Simulation summary

We ran r²SCAN+rVV10 on Zn₄TeS₃ (space group P4̄3m) and found that its G is 32 GPa and its modulus of elasticity is 83 GPa.
In the lab, YPdBi (F-43m) shows a band gap of 0.1 eV (4.6 K, scanning tunnelling spectroscopy). We ran r²SCAN on half-Heusler YPdBi (space group F-43m) and found that its calculated smallest direct band-gap energy E_g,dir is 0.10 eV.